DFT results

formula, space group, method, volume per atom [Å³/atom], lab value
WIrRhAl, No. 139, DFT-LDA, 13.7, -
La₂CSe, No. 166, GGA-PBEsol, 23.8, -
BP, No. 194, r²SCAN+rVV10, 17.5, BP (F-43m): volume = 11.77 Å³/atom (diffraction)
CaAu₂Al, No. 63, r²SCAN, 20.8, -
Cu3Ag4AuAl, Cm, r²SCAN, 15.1, -
Ba₂RhNi₂, No. 166, r²SCAN, 29.4, -
BeSeO, No. 198, MACE-MPA-0 (machine-learned potential), 11.6, -
NiRu2Cu2Al5, Cm, PET-OMat-S (machine-learned potential), 14.3, -